How well do first-principles methods describe LaGeBO5 stillwellite (P31)?

Volume
- calculated, r2SCAN+rVV10: 12.08 Å³/atom
- calculated, r²SCAN: 12.2 Å³/atom
- calculated, HSE06: 12.16 Å³/atom
- lab: 12.23 Å³/atom (diffraction)